First-principles data

* PtSnSe [P213]: r2SCAN crystal density 10.34 g/cc, formation energy with respect to competing phases 7 meV per atom, atomization energy per atom 4.46 eV/atom
* PbGa2Te4 [I-4]: r²SCAN+rVV10 formation energy from the elements -0.35 eV/atom
* RbLiCu2Br4 [I222]: r²SCAN+rVV10 crystal density 3.99 g/cc, formation energy with respect to competing phases 39 meV per atom, atomization energy per atom 3.15 eV/atom
* RbBe2F5 [P321]: r²SCAN+rVV10 ε(0) 4.4
* HfTi4Ta [P6/mmm]: r2SCAN mean atomic volume 18.1 Å^3/atom
* Bi2Sn2Te5 [P-3m1]: r²SCAN+rVV10, averaged at 300 K avg. mh* 0.31 m_0
* LiGe2SbTe4 [Cmmm]: HSE06 calculated bandgap energy 0.48 eV
* Ba7Sr [Cmmm]: r2SCAN mean atomic volume 63.9 Å^3/atom
* K2TeBr2Cl4 [I4/m]: r²SCAN+rVV10 formation energy from the elements -1.40 eV/atom
* SbTeI [F-43m]: HSE06 calculated min. direct gap 1.86 eV
* Pb(SCN)Cl [Pnma]: r²SCAN+rVV10 ε(0) 24.4
* Ni11P5 [P1]: r2SCAN calculated bandgap energy 0.00 eV
* TeSe2O6 [P-3]: r²SCAN+rVV10 formation energy from the elements -0.79 eV/atom
* LaPt2Si2 [P4/nmm]: r2SCAN crystal density 10.62 g/cc, formation energy with respect to competing phases -83 meV per atom, atomization energy per atom 6.11 eV/atom, N(EF) 0.49 per eV per atom
* Y3Si2C2 [Cmmm]: r²SCAN+rVV10 mean atomic volume 18.6 Å^3/atom
* Li4Be2GeSi [P-6m2]: r²SCAN with the coupling to phonons r2SCAN Sommerfeld coefficient 2.04 mJ/(mol K²)
* YHg [Pm-3m]: r2SCAN formation energy from the elements -0.59 eV/atom
* ErNb3C4 [P2/c]: r²SCAN with the coupling to phonons r2SCAN Sommerfeld coefficient 11.88 mJ/(mol K²)
* sulvanite Cu3VS4 [P-43m]: r2SCAN ε_inf 7.00
* Pb4SeBr6 [Imm2]: r²SCAN+rVV10 calculated bandgap energy 2.29 eV; vs observed: optical gap 2.62 eV (at an unstated temperature)
* Na2Ag2MgTe3 [P63mc]: PBE mean atomic volume 28.4 Å^3/atom
* sodium trioxovanadate(V) [R3c]: r²SCAN+rVV10 crystal density 3.84 g/cc, formation energy with respect to competing phases 38 meV per atom, atomization energy per atom 5.40 eV/atom; vs observed: NaVO3 (β, metamunirite, Pnma): density 2.92 g/cm³ (calculated from unit cell, X-ray)
* KCeIO6 [P312], temperature: 300: Boltzmann equation in PET-OMat (on a structure that the potential relaxed and DFT didn't) MLIP-BTE mean free path Λ50 at 50% thermal conductivity accumulation at 300 K 9.5 nm
* Mo3ZnGa2B3 [Cmcm]: PBEsol direction-averaged CLTE (PBEsol, full QHA, T = 300 K) 8.9 ×10⁻⁶ K⁻¹, degree of compensation of positive thermal expansion by NTE modes at T = 300 K, calculated with PBEsol 0.0 %